Relaxed structures from a DFT study of Ca on Si's site in Si3N4 (P63/m)

They can include metastable forms and reference structures, such as a clean host or a free molecule. Learned potentials proposed many of the starting structures, and made any amorphous part.

A periodic cell (CaN48Si35, charge +4, net moment 2 μB), relaxed in HSE06 with forces of up to 0.18 eV/Å left:
84
Lattice="3.8028 -6.5866 5.8122 -7.6055 0 5.8122 -3.8028 -6.5866 -5.8122" pbc="T T T"
N -2.825 -8.803 -2.155
N -6.195 -6.406 -2.214
N -2.401 -4.561 -2.21
Si -1.438 -7.799 -2.121
N -1.163 -10.914 -0.783
Si -6.142 -5.491 -0.763
Si -1.568 -5.012 -0.781
Si -3.713 -9.261 -0.745
N -5.27 -8.587 -0.747
N -8.997 -6.864 -0.735
N -1.56 -6.759 -0.733
N -4.794 -4.412 -0.745
N -1.415 -2.029 -0.747
N -3.031 -8.521 0.729
Si -6.05 -8.139 0.733
Si -8.994 -7.791 0.736
Si -2.429 -6.889 0.735
N -6.132 -6.41 0.717
N -2.531 -4.937 0.743
Si -4.059 -3.936 0.718
N -3.8 -2.24 0.68
Si -2.215 -1.518 0.71
N -7.627 -8.804 0.765
Ca -0.702 -9.024 0.859
N -3.837 -10.984 2.149
Si -2.385 -11.983 2.16
N -1.111 -10.904 2.198
Si -3.691 -9.277 2.207
N -5.274 -8.595 2.228
N -9.002 -6.875 2.225
N -1.533 -6.77 2.186
Si -6.168 -5.49 2.174
Si 1.413 -5.402 2.218
N -7.555 -4.446 2.188
N -4.822 -4.422 2.178
N 0.015 -4.399 2.162
Si -7.326 -2.749 2.231
Si 0.192 -2.672 2.175
N -1.414 -2.043 2.156
Si -9.059 -5.198 2.343
Si -1.549 -5.028 2.28
N -0.008 -8.77 3.44
N -6.226 -11.233 3.637
Si -7.803 -10.512 3.645
Si -0.249 -10.511 3.55
N -2.791 -8.773 3.602
Si 1.579 -8.105 3.615
Si -1.407 -7.749 3.619
N 1.376 -6.393 3.625
Si -4.022 -3.909 3.634
N -3.819 -2.217 3.589
Si -2.248 -1.534 3.598
Si -5.179 -1.202 3.608
Si -6.048 -8.103 3.681
N -6.216 -6.389 3.657
N -2.437 -4.598 3.659
N -6.562 -2.227 3.658
N -7.631 -8.79 3.87
Si -5.23 -11.786 4.896
Si -3.522 -9.332 5.037
N -3.734 -11.027 5.064
N -5.092 -8.55 5.076
N -1.395 -6.81 5.07
Si 1.307 -5.454 5.088
Si -6.209 -5.401 5.072
Si -1.624 -5.081 5.103
N -7.605 -4.393 5.124
N -4.825 -4.402 5.078
N -0.04 -4.384 5.115
Si -7.404 -2.663 5.1
N -5.965 -11.346 6.523
N -6.652 -10.398 6.547
N -2.865 -8.699 6.538
Si -5.143 -7.754 6.544
Si -1.358 -7.746 6.527
N -6.075 -6.367 6.547
N 1.409 -6.391 6.524
N -2.471 -4.659 6.534
Si -4.025 -3.919 6.535
N -6.613 -2.166 6.547
N -5.08 -8.537 8.018
N -1.423 -6.818 7.983
Si -1.609 -5.095 7.952
N -4.806 -4.388 8.003

A periodic cell (CaN48Si35, charge +4), relaxed in HSE06 with forces of up to 0.64 eV/Å left:
84
Lattice="3.8028 -6.5866 5.8122 -7.6055 0 5.8122 -3.8028 -6.5866 -5.8122" pbc="T T T"
N -2.817 -8.774 -2.173
Si -1.425 -7.768 -2.156
N -6.188 -6.405 -2.221
N -2.412 -4.563 -2.213
Si -6.245 -5.484 -0.767
Si -1.545 -5.016 -0.818
N -4.862 -4.412 -0.836
Si -3.647 -9.264 -0.744
N -5.225 -8.589 -0.736
N -9.025 -6.813 -0.714
N -1.49 -6.758 -0.734
N -1.436 -2.069 -0.744
N -0.873 -11.204 -0.54
N -0.186 -10.843 0.725
N -2.913 -8.565 0.722
Ca 0 -8.527 0.724
Si -6.036 -8.128 0.73
Si -9.001 -7.757 0.739
Si -2.371 -6.93 0.721
N -6.156 -6.398 0.708
N -2.545 -4.953 0.716
Si -4.103 -3.985 0.671
N -3.868 -2.28 0.657
Si -2.26 -1.595 0.711
N -7.62 -8.786 0.792
N -0.873 -11.212 1.987
Si -2.4 -12.085 2.12
N -7.646 -4.437 2.14
Si -5.356 -11.652 2.188
N -3.745 -10.978 2.154
Si -3.641 -9.265 2.18
N -5.227 -8.575 2.215
N -9.015 -6.824 2.206
N -1.489 -6.758 2.177
Si -6.25 -5.471 2.169
Si 1.446 -5.399 2.233
Si -9.25 -5.109 2.157
N -4.869 -4.412 2.165
N 0.033 -4.407 2.153
Si 0.201 -2.672 2.172
N -1.432 -2.081 2.155
Si -1.547 -5.011 2.266
Si -7.383 -2.764 2.268
N -0.009 -8.786 3.361
Si -0.21 -10.53 3.5
N -6.179 -11.178 3.642
N -2.758 -8.816 3.602
Si 1.594 -8.101 3.613
Si -1.403 -7.753 3.603
Si -4.024 -3.897 3.63
N -3.822 -2.197 3.609
Si -2.234 -1.551 3.613
Si -5.184 -1.159 3.642
Si -6.031 -8.088 3.668
N -6.223 -6.375 3.654
N 1.414 -6.381 3.652
N -2.423 -4.583 3.659
N -6.565 -2.219 3.66
Si -7.763 -10.537 3.764
N -7.622 -8.789 3.921
Si -3.586 -9.352 5.005
Si -5.439 -11.693 5.099
N -3.83 -11.024 5.128
N -5.104 -8.501 5.075
N -1.402 -6.806 5.056
Si 1.4 -5.488 5.144
Si -6.168 -5.399 5.084
Si -1.573 -5.058 5.105
N -7.581 -4.399 5.126
N -4.787 -4.395 5.106
N 0.046 -4.395 5.114
Si -7.397 -2.667 5.108
N -6.364 -11.219 6.536
N -3.02 -8.539 6.538
Si -4.828 -7.69 6.547
Si -1.373 -7.708 6.531
N 1.314 -6.482 6.532
N -6.61 -2.166 6.548
N -5.958 -6.375 6.562
N -2.416 -4.636 6.559
Si -3.991 -3.907 6.59
N -5.103 -8.511 8.009
N -1.415 -6.799 7.995
N -4.776 -4.382 8.098

A periodic cell (CaN48Si35, charge +3, net moment 1 μB), relaxed in HSE06 with forces of up to 0.63 eV/Å left:
84
Lattice="3.8028 -6.5866 5.8122 -7.6055 0 5.8122 -3.8028 -6.5866 -5.8122" pbc="T T T"
N -2.81 -8.778 -2.157
Si -1.441 -7.725 -2.173
N -6.26 -6.43 -2.18
N -2.39 -4.507 -2.182
N -1.186 -10.951 -0.831
N -1.552 -6.737 -0.758
Si -1.556 -4.996 -0.783
Si -3.701 -9.251 -0.747
N -5.26 -8.577 -0.731
N -9.033 -6.804 -0.717
Si -6.202 -5.487 -0.743
N -4.811 -4.445 -0.718
N -1.379 -2.021 -0.724
N -3.003 -8.531 0.732
Si -6.068 -8.131 0.734
Si -9.011 -7.735 0.742
Si -2.352 -6.92 0.729
N -6.182 -6.406 0.735
N -2.519 -4.94 0.747
Si -4.061 -3.956 0.736
N -3.757 -2.263 0.687
Si -2.189 -1.53 0.726
N -7.652 -8.792 0.77
Ca -0.801 -9.372 0.873
Si -2.412 -12.027 2.191
N -3.832 -10.982 2.151
Si -3.689 -9.276 2.215
N -5.26 -8.584 2.212
N -1.516 -6.76 2.198
N -9.07 -6.744 2.178
Si -6.198 -5.476 2.19
Si 1.382 -5.46 2.208
N -4.807 -4.458 2.199
N -7.539 -4.401 2.217
N 0.014 -4.401 2.183
Si -7.26 -2.708 2.223
Si 0.206 -2.678 2.184
N -1.398 -2.035 2.18
N -1.068 -11.055 2.258
Si -9.12 -5.014 2.252
Si -1.557 -5.021 2.285
N 0.007 -8.802 3.429
N -6.255 -11.228 3.613
Si -7.825 -10.5 3.613
Si -0.249 -10.547 3.597
N -2.751 -8.789 3.592
Si 1.61 -8.135 3.634
Si -1.372 -7.751 3.612
N 1.339 -6.428 3.634
N -3.824 -2.228 3.624
Si -2.254 -1.549 3.618
Si -5.163 -1.169 3.636
Si -6.042 -8.104 3.657
N -6.234 -6.399 3.657
N -2.438 -4.596 3.674
Si -4.038 -3.928 3.657
N -6.52 -2.222 3.683
N -7.647 -8.762 3.774
Si -5.334 -11.705 4.97
N -4.997 -8.477 5.045
N -3.774 -11.006 5.057
Si -3.455 -9.322 5.062
N -1.376 -6.819 5.076
Si -6.23 -5.458 5.101
Si 1.284 -5.485 5.085
Si -1.622 -5.088 5.114
N -4.837 -4.452 5.099
N -7.589 -4.394 5.14
N -0.036 -4.378 5.117
Si -7.372 -2.669 5.107
N -6.352 -9.796 6.064
N -5.989 -10.949 6.484
N -2.707 -8.821 6.54
Si -1.32 -7.77 6.535
N 1.388 -6.407 6.533
N -2.466 -4.643 6.541
Si -4.04 -3.925 6.537
Si -5.586 -8.039 6.579
N -6.224 -6.468 6.557
N -6.601 -2.164 6.563
N -1.4 -6.822 7.985
Si -1.611 -5.1 7.961
N -4.836 -4.427 7.981
N -4.991 -8.487 8.074

A periodic cell (CaN48Si35, charge +4, net moment 2 μB), relaxed in DD-RSH-CAM with forces of up to 0.16 eV/Å left:
84
Lattice="3.8028 -6.5866 5.8122 -7.6055 0 5.8122 -3.8028 -6.5866 -5.8122" pbc="T T T"
N -2.832 -8.8 -2.155
N -6.21 -6.405 -2.207
N -2.393 -4.566 -2.208
Si -1.442 -7.804 -2.122
N -1.162 -10.922 -0.798
Si -6.143 -5.486 -0.76
Si -1.562 -5.02 -0.78
Si -3.722 -9.258 -0.747
N -5.275 -8.579 -0.745
N -8.999 -6.867 -0.738
N -1.559 -6.763 -0.736
N -4.786 -4.42 -0.737
N -1.416 -2.018 -0.748
N -3.034 -8.523 0.729
Si -6.055 -8.129 0.734
Si -8.997 -7.794 0.736
Si -2.41 -6.9 0.735
N -6.14 -6.402 0.721
N -2.521 -4.947 0.744
Si -4.05 -3.941 0.72
N -3.798 -2.244 0.68
Si -2.219 -1.511 0.709
N -7.627 -8.801 0.762
Ca -0.722 -9.081 0.87
N -3.844 -10.98 2.148
Si -2.394 -11.983 2.168
N -1.114 -10.925 2.222
Si -3.702 -9.273 2.208
N -5.279 -8.585 2.229
N -9.003 -6.876 2.226
N -1.532 -6.774 2.191
Si -6.165 -5.481 2.177
Si 1.416 -5.394 2.216
N -7.553 -4.442 2.192
N -4.813 -4.425 2.179
N 0.016 -4.395 2.164
Si -7.332 -2.744 2.231
Si 0.184 -2.668 2.174
N -1.417 -2.03 2.156
Si -9.05 -5.202 2.348
Si -1.544 -5.036 2.281
N -0.009 -8.777 3.44
N -6.222 -11.237 3.636
Si -7.796 -10.511 3.637
Si -0.246 -10.521 3.56
N -2.797 -8.775 3.603
Si 1.575 -8.099 3.613
Si -1.41 -7.758 3.619
N 1.369 -6.388 3.621
Si -4.014 -3.909 3.632
N -3.819 -2.219 3.588
Si -2.254 -1.529 3.6
Si -5.181 -1.207 3.607
Si -6.051 -8.092 3.681
N -6.213 -6.381 3.659
N -2.431 -4.6 3.658
N -6.566 -2.225 3.657
N -7.631 -8.791 3.867
Si -5.221 -11.792 4.889
Si -3.529 -9.326 5.039
N -3.734 -11.022 5.06
N -5.093 -8.537 5.076
N -1.396 -6.816 5.069
Si 1.3 -5.454 5.086
Si -6.202 -5.389 5.071
Si -1.622 -5.086 5.102
N -7.604 -4.39 5.122
N -4.817 -4.396 5.076
N -0.043 -4.382 5.113
Si -7.409 -2.66 5.098
N -5.942 -11.342 6.521
N -6.623 -10.406 6.539
N -2.864 -8.704 6.539
Si -1.36 -7.752 6.526
Si -5.154 -7.746 6.543
N 1.397 -6.386 6.524
N -6.061 -6.349 6.545
N -2.469 -4.661 6.532
Si -4.02 -3.917 6.533
N -6.618 -2.166 6.546
Si -1.609 -5.1 7.948
N -5.082 -8.527 8.014
N -1.425 -6.823 7.981
N -4.801 -4.383 8.001

A periodic cell (CaN48Si35, charge +3, net moment 1 μB), relaxed in DD-RSH-CAM with forces of up to 0.14 eV/Å left:
84
Lattice="3.8028 -6.5866 5.8122 -7.6055 0 5.8122 -3.8028 -6.5866 -5.8122" pbc="T T T"
N -2.818 -8.776 -2.159
Si -1.443 -7.734 -2.172
N -6.266 -6.427 -2.177
N -2.388 -4.515 -2.181
N -1.185 -10.953 -0.842
N -1.551 -6.742 -0.76
Si -1.551 -5.006 -0.784
Si -3.707 -9.248 -0.748
N -5.263 -8.571 -0.731
N -9.03 -6.814 -0.72
Si -6.198 -5.48 -0.743
N -4.799 -4.449 -0.711
N -1.384 -2.013 -0.725
N -3.003 -8.536 0.731
Si -6.07 -8.122 0.735
Si -9.012 -7.743 0.74
Si -2.346 -6.925 0.729
N -6.184 -6.398 0.736
N -2.509 -4.949 0.749
Si -4.053 -3.959 0.74
N -3.759 -2.265 0.69
Si -2.196 -1.524 0.725
N -7.649 -8.791 0.766
Ca -0.796 -9.382 0.874
N -3.837 -10.982 2.149
Si -2.417 -12.023 2.196
Si -3.696 -9.274 2.214
N -5.262 -8.574 2.213
N -9.065 -6.754 2.178
N -1.517 -6.766 2.202
Si -6.194 -5.468 2.19
Si 1.387 -5.447 2.208
N -4.801 -4.455 2.201
N -7.54 -4.4 2.218
N 0.014 -4.398 2.183
Si -7.271 -2.706 2.224
Si 0.198 -2.673 2.183
N -1.402 -2.025 2.179
N -1.081 -11.05 2.28
Si -9.113 -5.026 2.258
Si -1.551 -5.031 2.287
N 0.004 -8.803 3.435
N -6.25 -11.235 3.611
Si -7.815 -10.498 3.611
Si -0.246 -10.549 3.603
N -2.762 -8.786 3.593
Si 1.602 -8.129 3.634
Si -1.379 -7.758 3.614
N 1.339 -6.421 3.63
N -3.823 -2.23 3.623
Si -2.259 -1.543 3.619
Si -5.166 -1.177 3.635
Si -6.042 -8.094 3.66
N -6.23 -6.389 3.658
N -2.432 -4.601 3.673
Si -4.029 -3.927 3.656
N -6.529 -2.22 3.681
N -7.645 -8.762 3.775
Si -5.322 -11.717 4.962
N -5.005 -8.466 5.046
N -3.77 -11.002 5.052
Si -3.471 -9.313 5.06
N -1.373 -6.825 5.076
Si 1.283 -5.48 5.083
Si -6.223 -5.445 5.097
Si -1.619 -5.093 5.114
N -7.589 -4.392 5.137
N -4.832 -4.442 5.098
N -0.038 -4.377 5.113
Si -7.38 -2.667 5.107
N -6.361 -9.853 6.077
N -5.974 -10.968 6.479
N -2.721 -8.816 6.541
Si -1.326 -7.776 6.535
N 1.385 -6.401 6.532
N -2.464 -4.651 6.539
Si -4.033 -3.922 6.536
Si -5.574 -8.018 6.573
N -6.205 -6.449 6.556
N -6.606 -2.166 6.561
N -1.399 -6.828 7.984
Si -1.61 -5.106 7.958
N -4.83 -4.419 7.981
N -5.006 -8.49 8.069

A periodic cell (CaN48Si35, charge +2), relaxed in DD-RSH-CAM with forces of up to 0.20 eV/Å left:
84
Lattice="3.8028 -6.5866 5.8122 -7.6055 0 5.8122 -3.8028 -6.5866 -5.8122" pbc="T T T"
N -2.848 -8.732 -2.173
Si -1.44 -7.745 -2.175
N -6.273 -6.434 -2.171
N -2.384 -4.52 -2.18
N -1.139 -11.017 -0.85
Si -3.695 -9.273 -0.761
N -1.538 -6.744 -0.76
Si -1.547 -5.009 -0.783
N -5.257 -8.58 -0.731
N -9.031 -6.804 -0.718
Si -6.201 -5.482 -0.742
N -4.796 -4.459 -0.706
N -1.386 -2.012 -0.721
Ca -0.834 -9.514 0.747
N -2.996 -8.547 0.728
Si -6.065 -8.131 0.733
Si -9.009 -7.741 0.738
Si -2.322 -6.951 0.73
N -6.183 -6.403 0.738
N -2.502 -4.944 0.747
Si -4.047 -3.965 0.741
N -3.765 -2.271 0.693
Si -2.207 -1.515 0.725
N -7.648 -8.794 0.761
N -3.827 -10.984 2.148
Si -2.42 -12.038 2.19
Si -3.687 -9.28 2.214
N -5.255 -8.574 2.21
N -9.055 -6.75 2.174
N -1.516 -6.763 2.207
Si -6.188 -5.475 2.194
Si 1.389 -5.448 2.22
N -4.794 -4.465 2.203
N -7.529 -4.4 2.229
N 0.014 -4.391 2.179
Si -7.269 -2.702 2.228
Si 0.192 -2.665 2.182
N -1.414 -2.032 2.175
N -1.084 -11.067 2.298
Si -9.105 -5.021 2.257
Si -1.548 -5.029 2.288
N 0.007 -8.81 3.452
N -6.231 -11.204 3.595
Si -0.245 -10.549 3.603
N -2.762 -8.787 3.595
Si 1.599 -8.117 3.64
Si -1.371 -7.764 3.612
N 1.309 -6.426 3.628
N -3.825 -2.232 3.627
Si -2.256 -1.548 3.622
Si -5.165 -1.171 3.636
Si -7.86 -10.547 3.665
Si -6.054 -8.114 3.657
N -6.223 -6.399 3.66
N -2.43 -4.602 3.675
Si -4.025 -3.931 3.661
N -6.527 -2.219 3.685
N -7.648 -8.774 3.771
Si -5.339 -11.703 4.954
N -5.004 -8.469 5.049
N -3.77 -11.003 5.059
Si -3.469 -9.313 5.063
N -1.396 -6.836 5.076
Si -6.219 -5.454 5.103
Si 1.367 -5.439 5.08
Si -1.605 -5.1 5.115
N -7.584 -4.394 5.136
N -4.828 -4.447 5.1
N -0.039 -4.393 5.113
Si -7.383 -2.666 5.109
N -6.331 -9.814 6.099
N -5.956 -10.942 6.484
N -2.719 -8.821 6.545
Si -1.326 -7.774 6.536
N 1.352 -6.408 6.538
N -2.459 -4.653 6.535
Si -4.028 -3.932 6.547
Si -5.592 -8.036 6.583
N -6.211 -6.46 6.559
N -6.608 -2.159 6.559
N -1.404 -6.825 7.986
Si -1.606 -5.094 7.961
N -4.825 -4.435 7.973
N -4.999 -8.484 8.081

A periodic cell (CaN48Si35, charge +1, net moment 3 μB), relaxed in DD-RSH-CAM with forces of up to 0.14 eV/Å left:
84
Lattice="3.8028 -6.5866 5.8122 -7.6055 0 5.8122 -3.8028 -6.5866 -5.8122" pbc="T T T"
N -2.809 -8.736 -2.18
N -6.24 -6.382 -2.175
N -2.364 -4.555 -2.188
N -1.084 -11.144 -0.817
Si -3.618 -9.263 -0.739
N -5.187 -8.53 -0.733
N -9.039 -6.756 -0.717
N -1.47 -6.746 -0.732
Si -6.174 -5.407 -0.734
Si -1.577 -5.014 -0.733
N -4.754 -4.423 -0.716
N -1.372 -1.892 -0.738
Ca -0.055 -12.689 0.633
N -7.59 -8.769 0.743
N -2.824 -8.748 0.725
N 0.034 -8.494 0.694
Si -6.008 -8.077 0.725
Si -8.929 -7.717 0.732
Si -1.554 -7.632 0.717
N -6.186 -6.356 0.723
N -2.393 -4.56 0.73
Si -3.996 -3.916 0.733
N -3.834 -2.199 0.693
Si -2.277 -1.532 0.71
Si -2.577 -12.035 2.184
Si -5.448 -11.632 2.19
N -3.865 -10.942 2.154
Si -3.631 -9.239 2.183
N -5.202 -8.529 2.188
N -9.034 -6.769 2.188
N -1.462 -6.752 2.172
Si -6.181 -5.417 2.184
Si 1.395 -5.39 2.179
Si -9.113 -4.992 2.15
Si -1.584 -5.018 2.186
N -7.52 -4.359 2.231
N -4.784 -4.406 2.182
N 0.007 -4.357 2.167
Si -7.35 -2.659 2.187
Si 0.209 -2.651 2.176
N -1.371 -1.907 2.152
N -1.048 -11.266 2.357
N -0.016 -8.8 3.491
Si -0.165 -10.52 3.63
N -2.776 -8.748 3.602
Si -6.029 -8.09 3.646
Si 1.575 -8.085 3.591
Si -9.009 -7.726 3.641
Si -1.388 -7.728 3.606
N -6.194 -6.364 3.638
N 1.281 -6.397 3.577
N -2.428 -4.583 3.631
Si -4.008 -3.884 3.633
N -3.805 -2.171 3.619
N -6.579 -2.134 3.643
Si -2.219 -1.51 3.631
Si -5.179 -1.119 3.638
N -6.209 -11.168 3.657
Si -7.836 -10.526 3.721
N -7.625 -8.765 3.754
N -3.711 -10.94 5.032
Si 1.304 -5.402 5.021
Si -5.31 -11.563 5.113
Si -3.546 -9.242 5.067
N -5.125 -8.521 5.065
N -1.417 -6.792 5.065
Si -6.207 -5.389 5.068
Si -1.626 -5.065 5.085
N -7.591 -4.358 5.105
N -4.821 -4.361 5.082
N -0.062 -4.371 5.078
Si -7.393 -2.65 5.076
N -6.042 -11.138 6.544
N -2.782 -8.733 6.535
Si -5.834 -8.028 6.525
Si -1.392 -7.717 6.53
N 1.332 -6.384 6.52
N -6.139 -6.338 6.523
N -2.458 -4.63 6.534
N -6.617 -2.07 6.533
Si -4.016 -3.9 6.551
N -5.126 -8.513 7.992
N -1.396 -6.769 7.987
N -4.814 -4.374 7.998

A periodic cell (CaN48Si35, net moment 2 μB), relaxed in DD-RSH-CAM:
84
Lattice="3.8028 -6.5866 5.8122 -7.6055 0 5.8122 -3.8028 -6.5866 -5.8122" pbc="T T T"
N -2.811 -8.73 -2.181
N -6.242 -6.374 -2.176
N -2.361 -4.566 -2.188
N -1.078 -11.164 -0.834
Si -3.607 -9.246 -0.727
N -5.187 -8.522 -0.733
N -9.029 -6.764 -0.727
N -1.45 -6.757 -0.732
Si -6.174 -5.396 -0.733
Si -1.569 -5.038 -0.732
N -4.747 -4.428 -0.714
N -1.369 -1.88 -0.737
Ca -0.058 -12.679 0.615
N -7.587 -8.763 0.73
N -2.822 -8.723 0.723
Si -6.006 -8.069 0.726
Si -8.927 -7.715 0.73
Si -1.425 -7.701 0.719
N -6.19 -6.347 0.723
N -2.386 -4.56 0.727
Si -3.987 -3.915 0.732
N -3.834 -2.195 0.705
Si -2.277 -1.526 0.709
N 0.001 -8.648 0.803
Si -2.577 -12.024 2.182
Si -5.443 -11.626 2.185
N -3.862 -10.93 2.153
Si -3.623 -9.217 2.171
N -5.205 -8.523 2.188
N -9.025 -6.777 2.191
N -1.449 -6.76 2.173
Si -6.181 -5.409 2.188
Si 1.404 -5.393 2.166
Si -9.106 -5.003 2.151
Si -1.575 -5.038 2.18
N -7.519 -4.35 2.23
N -4.778 -4.405 2.179
N 0.01 -4.353 2.167
Si 0.211 -2.65 2.178
Si -7.382 -2.642 2.178
N -1.368 -1.895 2.152
N -1.047 -11.26 2.364
Si -0.155 -10.51 3.631
N -0.016 -8.795 3.564
N -2.79 -8.73 3.61
Si 1.568 -8.081 3.588
Si -9 -7.729 3.648
Si -1.386 -7.724 3.608
N -6.188 -6.358 3.637
N 1.271 -6.394 3.572
N -2.423 -4.581 3.625
Si -4 -3.88 3.627
N -3.802 -2.166 3.61
N -6.588 -2.128 3.634
Si -2.216 -1.501 3.631
Si -5.182 -1.122 3.629
N -6.206 -11.171 3.651
Si -7.836 -10.523 3.716
N -7.626 -8.772 3.724
Si -6.037 -8.09 3.652
N -3.712 -10.932 5.028
Si 1.304 -5.397 5.008
Si -5.306 -11.57 5.108
Si -3.581 -9.223 5.07
N -5.168 -8.529 5.082
N -1.418 -6.783 5.069
Si -6.2 -5.394 5.081
Si -1.621 -5.057 5.081
N -7.587 -4.354 5.099
N -0.059 -4.361 5.078
N -4.818 -4.349 5.071
Si -7.395 -2.649 5.072
N -6.022 -11.184 6.541
N -2.792 -8.727 6.532
Si -5.99 -8.06 6.532
Si -1.399 -7.717 6.527
N 1.33 -6.377 6.518
N -6.121 -6.319 6.524
N -2.455 -4.62 6.53
Si -4.016 -3.895 6.545
N -6.615 -2.068 6.531
N -5.154 -8.512 7.986
N -1.398 -6.766 7.982
N -4.809 -4.364 7.991

A periodic cell (CaN48Si35, charge -1, net moment 1 μB), relaxed in DD-RSH-CAM with forces of up to 0.30 eV/Å left:
84
Lattice="3.8028 -6.5866 5.8122 -7.6055 0 5.8122 -3.8028 -6.5866 -5.8122" pbc="T T T"
N -2.813 -8.724 -2.179
N -2.356 -4.562 -2.195
N -6.331 -6.407 -2.141
N -1.09 -11.157 -0.863
Si -3.608 -9.247 -0.722
N -5.194 -8.532 -0.731
N -9.03 -6.769 -0.727
N -1.437 -6.761 -0.731
Si -6.173 -5.41 -0.739
Si -1.574 -5.035 -0.74
N -4.744 -4.447 -0.722
N -1.38 -1.893 -0.734
Ca -0.096 -12.537 0.705
N -7.592 -8.763 0.73
N -2.829 -8.712 0.722
N 0.014 -8.661 0.73
Si -6.007 -8.073 0.731
Si -8.94 -7.712 0.729
Si -1.414 -7.711 0.724
N -6.191 -6.353 0.733
N -2.381 -4.562 0.725
Si -3.986 -3.921 0.71
N -3.834 -2.198 0.701
Si -2.278 -1.509 0.714
Si -2.494 -11.988 2.229
Si -5.426 -11.633 2.187
N -3.855 -10.946 2.159
Si -3.607 -9.243 2.173
N -5.199 -8.533 2.187
N -9.015 -6.778 2.194
N -1.45 -6.763 2.177
Si -6.174 -5.411 2.186
Si 1.408 -5.39 2.175
Si -9.093 -4.999 2.16
Si -1.574 -5.045 2.176
N -4.768 -4.416 2.169
N 0.011 -4.353 2.171
N -7.505 -4.347 2.242
Si -7.384 -2.637 2.181
Si 0.2 -2.645 2.183
N -1.378 -1.898 2.163
N -1.065 -11.188 2.309
N -0.021 -8.808 3.545
N -6.201 -11.173 3.65
Si -0.204 -10.56 3.553
N -2.799 -8.72 3.616
Si -6.026 -8.09 3.65
Si 1.552 -8.095 3.594
Si -8.996 -7.73 3.648
Si -1.381 -7.735 3.608
N -6.181 -6.357 3.64
N 1.265 -6.401 3.575
N -2.421 -4.592 3.624
Si -3.999 -3.892 3.618
N -3.814 -2.188 3.606
N -6.593 -2.124 3.639
Si -2.239 -1.498 3.64
Si -5.178 -1.125 3.631
Si -7.829 -10.526 3.709
N -7.617 -8.771 3.726
N -3.706 -10.93 5.027
Si 1.303 -5.403 5.02
Si -5.295 -11.58 5.104
Si -3.581 -9.226 5.072
N -5.163 -8.517 5.083
N -1.417 -6.788 5.071
Si -6.197 -5.387 5.082
Si -1.618 -5.062 5.083
N -7.587 -4.352 5.104
N -4.813 -4.351 5.066
N -0.06 -4.362 5.078
Si -7.405 -2.64 5.076
N -5.977 -11.168 6.541
N -2.792 -8.729 6.534
Si -5.987 -8.047 6.534
Si -1.395 -7.721 6.529
N 1.327 -6.372 6.53
N -6.101 -6.305 6.525
N -2.452 -4.626 6.531
Si -4.011 -3.895 6.54
N -6.622 -2.069 6.538
N -5.158 -8.509 7.99
N -1.42 -6.776 7.982
N -4.805 -4.358 7.986
